Task: estimate the DFT (PBEsol) result for Pt2GeSi (space group Pm).
Answer: cell parameter a 5.684 angstrom, cell length b 3.635 angstrom, cell length c 12.04 angstrom, crystallographic density Dx 13.11 g/cm³, mean nearest-neighbour (NN) spacing 2.449 angstrom and lattice parameter β (conventional cell) 90.19 degrees

Task: estimate the DFT (PBE) result for orthorhombic HfVSi4 (space group #38) (under an applied pressure of 10 GPa).
Answer: cell parameter a 3.559 angstrom, cell length b 3.505 angstrom, cell length c 13.32 angstrom, crystallographic density Dx 6.834 g/cm³, mean nearest-neighbour (NN) spacing 2.482 angstrom and shortest V nearest-neighbour distance 2.532 angstrom

Q: What does DFT (PBEsol) give for rhombohedral Hg5S3SeTe (space group #160) ((0001) biaxial strain, ε = -4.5%)?
A: The cell parameter a is 4.089 angstrom, the cell length c is 55.01 angstrom, the crystallographic density Dx is 8.166 g/cm³, the mean nearest-neighbour (NN) spacing is 2.549 angstrom, the shortest Hg nearest-neighbour distance is 2.488 angstrom and the longest center-to-vertex distance in the Hg coordination polyhedron is 2.781 angstrom.

Task: estimate the DFT (r2SCAN) result for cubic KHgCl3 (space group #221).
Answer: cell parameter a 5.275 angstrom, crystallographic density Dx 3.914 g/cm³, mean nearest-neighbour (NN) spacing 2.856 angstrom, shortest Cl nearest-neighbour distance 2.638 angstrom and longest center-to-vertex distance in the Cl coordination polyhedron 2.638 angstrom

In experiments on unstrained AuIn2 (Fm-3m), the density is 10.3 g/cm³.
Task: estimate the DFT (PBE) result for AuIn2 (space group R3m) (+0.75% uniaxial strain along [0001]).
Answer: cell parameter a 3.695 angstrom, cell length c 19.14 angstrom, crystallographic density Dx 9.388 g/cm³, mean nearest-neighbour (NN) spacing 2.884 angstrom, shortest In nearest-neighbour distance 2.883 angstrom and longest center-to-vertex distance in the In coordination polyhedron 2.885 angstrom

Q: What does DFT (PBEsol) give for hexagonal V6As5P (space group #189) (under an applied pressure of 6 GPa)?
A: The cell parameter a is 5.436 angstrom, the cell length c is 6.486 angstrom, the crystallographic density Dx is 7.114 g/cm³, the mean nearest-neighbour (NN) spacing is 2.398 angstrom, the shortest V nearest-neighbour distance is 2.368 angstrom and the longest center-to-vertex distance in the V coordination polyhedron is 2.471 angstrom.

Q: What does PBE+D3(BJ) give for hexagonal WMo3S8 (space group #187)?
A: The cell parameter a is 3.149 angstrom, the cell length c is 24.16 angstrom, the crystallographic density Dx is 5.827 g/cm³, the mean nearest-neighbour (NN) spacing is 2.401 angstrom, the shortest Mo nearest-neighbour distance is 2.399 angstrom and the longest center-to-vertex distance in the Mo coordination polyhedron is 2.400 angstrom.

Task: estimate the DFT (PBEsol) result for trigonal LiInB2C2 (space group #164).
Answer: cell parameter a 2.793 angstrom, cell length c 8.786 angstrom, crystallographic density Dx 4.683 g/cm³ and mean nearest-neighbour (NN) spacing 1.933 angstrom

In experiments on Sb (Pm-3m), a = 3.16 Å (diffraction).
Q: What does DFT (PBE) give for Sb (space group Pm-3m)?
A: The cell parameter a is 3.111 angstrom.

Q: What does DFT (PBE) give for monoclinic Ba3Ti3O8 (space group #12) (-1% uniaxial strain parallel to [100])?
A: The cell parameter a is 9.989 angstrom, the cell length b is 5.694 angstrom, the cell length c is 7.045 angstrom, the crystallographic density Dx is 5.668 g/cm³, the mean nearest-neighbour (NN) spacing is 2.150 angstrom and the shortest O nearest-neighbour distance is 1.890 angstrom.

Q: What does DFT (PBE) give for orthorhombic In2Ga2SeTe3 (space group #42) (under an applied pressure of 4.5 GPa)?
A: The cell parameter a is 6.539 angstrom, the cell length b is 11.27 angstrom, the cell length c is 11.38 angstrom, the crystallographic density Dx is 6.582 g/cm³, the mean nearest-neighbour (NN) spacing is 2.733 angstrom and the shortest Ga nearest-neighbour distance is 2.453 angstrom.

Task: estimate the DFT (PBEsol) result for tetragonal SrCa (space group #123).
Answer: cell parameter a 4.045 angstrom, cell length c 5.628 angstrom, crystallographic density Dx 2.303 g/cm³ and mean nearest-neighbour (NN) spacing 4.012 angstrom

Q: What does DFT (PBEsol) give for tetragonal Fe2CoNi (space group #123)?
A: The cell parameter a is 2.873 angstrom, the cell length c is 5.329 angstrom, the crystallographic density Dx is 8.656 g/cm³ and the mean nearest-neighbour (NN) spacing is 2.429 angstrom.

Task: estimate the PBE+D3(BJ) result for SnSeTe (space group P63mc) (at 1.5 GPa).
Answer: cell parameter a 3.927 angstrom, cell length c 11.88 angstrom, crystallographic density Dx 6.811 g/cm³, mean nearest-neighbour (NN) spacing 2.901 angstrom, shortest Se nearest-neighbour distance 2.855 angstrom and longest center-to-vertex distance in the Se coordination polyhedron 3.195 angstrom

In experiments on InSb (F-43m) at ambient pressure, the density is 5.775 g/cm³ (298 K).
Task: estimate the DFT (r2SCAN) result for rhombohedral indium antimonide (space group #166) (under an applied pressure of 2 GPa).
Answer: cell parameter a 3.341 angstrom, cell length c 16.26 angstrom, crystallographic density Dx 7.499 g/cm³, mean nearest-neighbour (NN) spacing 3.326 angstrom and ⟨d⟩ from the In site to its 12 NNs 3.333 angstrom

Task: estimate the PBE+D3(BJ) result for monoclinic SnMoS4 (space group #8) ((100) biaxial strain, ε = -1.5%).
Answer: cell parameter a 11.58 angstrom, cell length b 3.304 angstrom, cell length c 6.147 angstrom, crystallographic density Dx 4.922 g/cm³, mean nearest-neighbour (NN) spacing 2.437 angstrom and shortest S nearest-neighbour distance 2.386 angstrom

Q: What does DFT (PBEsol) give for rhombohedral GeSi7 (space group #160) ((0001) biaxial strain, ε = +1.6%)?
A: The cell parameter a is 3.923 angstrom, the cell length c is 37.53 angstrom, the crystallographic density Dx is 2.682 g/cm³, the mean nearest-neighbour (NN) spacing is 2.363 angstrom, the shortest Si nearest-neighbour distance is 2.348 angstrom and the longest center-to-vertex distance in the Si coordination polyhedron is 2.403 angstrom.

Measurements on GaSb (F-43m) find a = 6.1 Å (300 K) and a density of 5.6137 g/cm³ (single crystal, 298 K).
Task: estimate the DFT (PBEsol) result for zinc-blende GaSb (space group F-43m).
Answer: cell parameter a 6.108 angstrom, crystallographic density Dx 5.581 g/cm³, mean nearest-neighbour (NN) spacing 2.645 angstrom, shortest Ga nearest-neighbour distance 2.645 angstrom and longest center-to-vertex distance in the Ga coordination polyhedron 2.645 angstrom

When Bi (rhombohedral, R-3m) is measured, the density is 9.8 g/cm³ (298 K).
Q: What does DFT (PBEsol) give for simple cubic bismuth?
A: The cell parameter a is 3.222 angstrom, the crystallographic density Dx is 10.37 g/cm³ and the mean nearest-neighbour (NN) spacing is 3.222 angstrom.

Task: estimate the DFT (r2SCAN) result for Ru3IrO8 (space group Cmmm) (-2% biaxial strain in the (010) plane).
Answer: cell parameter a 6.411 angstrom, cell length b 6.220 angstrom, cell length c 6.138 angstrom, crystallographic density Dx 8.459 g/cm³, mean nearest-neighbour (NN) spacing 1.928 angstrom and shortest O nearest-neighbour distance 1.898 angstrom

Q: What does DFT (r2SCAN) give for trigonal In2AsSb (space group #156)?
A: The cell parameter a is 4.468 angstrom, the cell length c is 7.363 angstrom, the crystallographic density Dx is 5.562 g/cm³ and the mean nearest-neighbour (NN) spacing is 2.700 angstrom.

Q: What does DFT (PBEsol) give for rhombohedral Ta3WMo3 (space group #160) ((0001) biaxial strain, ε = -0.75%)?
A: The cell parameter a is 4.467 angstrom, the cell length c is 19.62 angstrom, the crystallographic density Dx is 14.91 g/cm³, the mean nearest-neighbour (NN) spacing is 2.720 angstrom, the shortest Mo nearest-neighbour distance is 2.705 angstrom and the longest center-to-vertex distance in the Mo coordination polyhedron is 2.789 angstrom.

Task: estimate the DFT (PBEsol) result for rhombohedral GaAl3O6 (space group #146) (+2% uniaxial strain parallel to [0001]).
Answer: cell parameter a 4.816 angstrom, cell length c 13.39 angstrom, crystallographic density Dx 4.567 g/cm³, mean nearest-neighbour (NN) spacing 1.879 angstrom, shortest Ga nearest-neighbour distance 1.917 angstrom and longest center-to-vertex distance in the Ga coordination polyhedron 2.101 angstrom

Task: estimate the DFT (PBE) result for orthorhombic HfVMn (space group #74) (+2% uniaxial strain parallel to [001]).
Answer: cell parameter a 5.008 angstrom, cell length b 5.090 angstrom, cell length c 7.196 angstrom, crystallographic density Dx 10.30 g/cm³, mean nearest-neighbour (NN) spacing 2.661 angstrom and shortest Hf nearest-neighbour distance 2.945 angstrom